We ran PBE on Cs2YAsSe (P-6m2) (+2.4% uniaxial strain along [11-20]) and found that its strain-induced change in total energy is 0.130 meV per atom and its tension-positive uniaxial stress is 0.063 GPa.
When cubic NiFe intermetallic (Pm-3m, #221) is calculated with PBEsol, the cell volume per atom is 11.1 A^3/atom. Experimentally, NiFe (P4/mmm) has a volume of 11.49 Å³/atom (diffraction).
When goethite (HFeO2) is calculated with r2SCAN+rVV10, the calculated band gap Eg is 1.45 eV.
We ran r2SCAN on cubic LiScCo4Se8 (lithium scandium cobalt selenide) (F-43m, #216) and found that its C44 is 37.35 GPa, its Poisson's ratio (Hill) is 0.332, its isotropic aggregate VP is 4.584 km s⁻¹, its speed of sound (shear waves, polycrystal) is 2.297 km s⁻¹ and its Debye temperature ΘD from the average sound velocity is 285.0 K.
We ran LDA on trigonal Sn8C7Ge (P3m1, #156) (biaxial ε∥ = +1.6%, (0001) plane) and found that its D(E) averaged from about 0.4 eV below to about 0.4 eV above EF is 0.118 states/eV per atom.
We ran optB88-vdW on monoclinic Sb4O3S3 (C2, #5) (remark: doubtful: it includes the strain energy of another functional's geometry) and found that its formation energy is -0.86 eV per atom.
When hexagonal ZrRuSi (zirconium ruthenium silicide) (P-62m, #189) (+2.25% shear deformation between [1-100] and [11-20]) is calculated with PBEsol, the D(E) averaged from about 0.2 eV below to about 0.2 eV above EF is 0.444 states/eV per atom, the strain-induced change in total energy is 2.890 meV per atom and the shear stress component is 2.603 GPa.
We ran optB86b-vdW on rutile platinum dioxide (P4_2/mnm, #136) and found that its DOS at the Fermi level is 0.501 states/eV per atom.
When cubic boron nitride (BN) (F-43m, #216) is calculated with WC, the calculated lowest direct band-gap energy E_dir is 8.816 eV. In the lab, BN (hexagonal (layered), P63/mmc) shows a smallest direct gap of 6.42 eV (film, 300 K, photocurrent excitation spectroscopy).
We ran LDA on HfVS4 (P-3m1) and found that its largest atomic spin magnetic moment is 0.969 Bohr magnetons.
We ran r2SCAN on TiTaRu2 (Fm-3m) (remark: without LO-TO splitting) and found that its highest Γ-point phonon frequency is 223 1/cm.
When hexagonal tungsten triselenide (WSe3) (P6/mmm, #191) is calculated with PBE, the cell volume per atom is 33.0 A^3/atom.
When HfZr2O6 (I4/mmm) (at 6 GPa) is calculated with HSE06@PBE, the calculated lowest direct band-gap energy E_dir is 5.569 eV.
When In2PSb (Cm) (-1.5% biaxial strain in the (001) plane) is calculated with LDA, the D(E) averaged from about 0.2 eV below to about 0.2 eV above EF is 0.399 states/eV per atom, the strain-induced change in total energy is 3.455 meV per atom and the avg. in-plane stress (+ = tension) is -1.612 GPa.
When monoclinic rubidium fluorosulfite (RbSO2F) (P2_1/m, #11) ((001) in-plane biaxial strain of +2%, no out-of-plane cell relaxation) is calculated with PBEsol, the average nearest-neighbour interatomic distance is 1.834 Å, the minimum first-shell coordination distance d_min of S is 1.478 Å and the maximum first-shell S–neighbour separation r_max is 1.478 Å.
When InGaN2 (Pmc21) (+1.5% uniaxial strain along [010]) is calculated with GFN1-xTB (tight binding) (remark: without LO-TO splitting), the highest Γ-point phonon frequency is 456 1/cm.
When Sr2Cu3O4Br2 (I4/mmm) (-0.5% uniaxial strain along [001]) is calculated with vdW-DF, the D(E) averaged from about 0.4 eV below to about 0.4 eV above EF is 0.308 states/eV per atom and the largest atomic spin magnetic moment is 0.000 Bohr magnetons.
We ran PBEsol on monoclinic ordered Zr0.25Ti0.75O2 (Cm, #8) ((010) in-plane biaxial strain of +3%, no out-of-plane cell relaxation) and found that its electron band mass is 0.83 mₑ.
We ran MACE-MPA-0 (machine-learned potential) on tetragonal RuAl2 intermetallic (I4/mmm, #139) (under uniaxial strain of -1.5% in the [100] direction, other dimensions fixed) and found that its strain-induced change in total energy is 2.827 meV per atom and its tension-positive uniaxial stress is -4.528 GPa.
When monoclinic HfGeTi2O8 (P2, #3) (biaxial ε∥ = -1.2%, (001) plane) is calculated with PBEsol, the strain-induced change in total energy is 3.297 meV per atom and the avg. in-plane stress (+ = tension) is -3.570 GPa.
When NaSn3 (Pm-3m) is calculated with LDA (remark: doubtful), the D(E) averaged from about 0.2 eV below to about 0.2 eV above EF is 0.422 states/eV per atom and the Fermi-surface average of vF is 7.245 10⁵ m/s.
We ran SevenNet-0 (machine-learned potential) on rhombohedral Sc2InGaSe6 (scandium indium gallium selenide) (R3, #146) and found that its cell volume per atom is 24.6 A^3/atom.
We ran vdW-DF-cx on rhombohedral WSSe (R3m, #160) (under 2 GPa) and found that its cell volume per atom is 18.1 A^3/atom.
When TaNb2CN2 (Imm2) (-1% biaxial strain in the (010) plane) is calculated with PBE, the maximum first-shell N–neighbour separation r_max is 2.296 Å and the perpendicular strain ε⊥ along the (010) normal is 0.453 %.